GGA-PBEsol gives rock-salt SrO (Fm-3m) a bulk modulus of 94 GPa. Experimentally, it has a bulk modulus of 91.21 GPa (rock salt, single crystal, 298 K, adiabatic, ultrasonic pulse).

GGA-PBE predicts that CsCl-type IrAl has a bulk modulus of 232 GPa.

PET-OMAD-S (machine-learned potential) predicts that TiTaCN (#123) has a bulk modulus of 283 GPa.

DFT-LDA predicts that B2 rhodium aluminide has a bulk modulus of 226 GPa.

PET-OMat-S (machine-learned potential) gives PdPtGe (#119) a bulk modulus of 155 GPa.

PET-OMAD-S (machine-learned potential) predicts that Zr2VB6 (#166) has a bulk modulus of 242 GPa.

GGA-PBEsol gives InAl2NAs2 (I-4m2) a bulk modulus of 85 GPa.

GGA-PBEsol gives NbWSi4 (#65) a bulk modulus of 207 GPa.

PET-OMAD-S (machine-learned potential) gives hcp yttrium (#194) (at 2 GPa) a bulk modulus of 41 GPa. In the lab, Y (P63/mmc) at ambient pressure shows a bulk modulus of 41.2 GPa (298 K).

GGA-PBEsol predicts that Zn2TeSe (P-4m2) has a bulk modulus of 56 GPa.

GGA-PBEsol predicts that B1 barium monotelluride (-1% biaxial strain in the (001) plane) has a bulk modulus of 35 GPa. Experimentally, unstrained BaTe (Fm-3m) has a bulk modulus of 29.4 GPa.

GGA-PBEsol predicts that antiperovskite Ca3GeN has a bulk modulus of 60 GPa.

GGA-PBEsol predicts that WTaC (R3m) has a bulk modulus of 293 GPa.

GGA-PBEsol predicts that TaTiMo2 (#225) has a bulk modulus of 214 GPa.

PET-OMat-S (machine-learned potential) gives ordered Sc0.5In0.5N (#115) a bulk modulus of 126 GPa.

GGA-PBEsol predicts that B2AsN (#115) has a bulk modulus of 206 GPa.

GGA-PBEsol predicts that body-centered cubic wolfram has a bulk modulus of 327 GPa. Experiment gives it a bulk modulus of 323 GPa (298 K).

GGA-PBEsol predicts that Hf2TiC3 (#164) has a bulk modulus of 255 GPa.

GGA-PBEsol predicts that L10 PtZn (at 7.5 GPa) has a bulk modulus of 242 GPa.

r²SCAN gives TaWMoP3 (P3m1) a bulk modulus of 229 GPa.

PET-OMAD-S (machine-learned potential) gives LiPdIn2 (#225) a bulk modulus of 78 GPa.

GGA-PBEsol predicts that CsCl-type ScCu has a bulk modulus of 97 GPa.

GGA-PBEsol gives chalcopyrite copper aluminium disulphide (on the lattice of CuGaS2) a bulk modulus of 87 GPa. As measured, CuAlS2 (I-42d) has a bulk modulus of 99 GPa (300 K, X-ray diffraction under pressure).

GGA-PBEsol gives ordered CsI0.75Cl0.25 (#229) a bulk modulus of 14 GPa.